TaWS4 (P1) by optB88-vdW -> theoretical energy band gap 0.0 eV
In4NP3 (P-4m2, No. 115) by hybrid DFT (HSE06) -> theoretical energy band gap 0.6 eV
SnTeTi (P4/nmm, No. 129), on the lattice of ZrSnTe by AM05 -> theoretical energy band gap 0.0 eV
ordered Sr0.5Ca0.5AuP (P-3m1, No. 164), on the lattice of SrCaAg2P2 by TM -> theoretical energy band gap 0.0 eV
calcium nitride (P63/mmc, No. 194) by LC-ωPBE -> theoretical energy band gap 6.5 eV [observed: Ca3N2 (α, anti-bixbyite, Ia-3): band gap = 1.55 eV]
AsBaPt2 (I-42d, No. 122), at 0.5 GPa by HISS -> theoretical energy band gap 0.0 eV
AgY2Sc (P4/mmm), on the lattice of MgY2Sc by hybrid DFT (HSE06) -> theoretical energy band gap 0.0 eV
CaMgTi2O6 (R3) by hybrid DFT (HSE06) -> theoretical energy band gap 5.3 eV
ZrNb3C4 (Pmmm) by optB88-vdW -> theoretical energy band gap 0.0 eV
MgO (Fm-3m), +2.4% biaxial strain in the (110) plane by hybrid DFT (HSE06) -> theoretical energy band gap 6.1 eV [observed: unstrained MgO (Fm-3m): band gap = 7.7 eV (approximate)]
antiperovskite CEr3In (Pm-3m, No. 221) by LDA (VWN) (remark: not the ground state) -> theoretical energy band gap 0.0 eV
barium telluride (P63/mmc, No. 194), at 1.5 GPa by DD-r2SCANH -> theoretical energy band gap 3.0 eV
Hf2PdPt (Amm2, No. 38) by hybrid DFT (HSE06) -> theoretical energy band gap 0.0 eV
Ga2InN3 (I-4m2, No. 119), +3% uniaxial strain along [001] by hybrid DFT (HSE06) -> theoretical energy band gap 1.7 eV
Ba2O6TeZn (Fm-3m, No. 225) by HSE06@PBE -> theoretical energy band gap 2.4 eV [observed: Ba2O6TeZn (12-layer polytype, R-3m): band gap = 3.52 eV (powder, UV-visible absorption)]
AgBaP (P-6m2, No. 187), -4.5% uniaxial strain along [0001] by hybrid DFT (HSE06) -> theoretical energy band gap 0.7 eV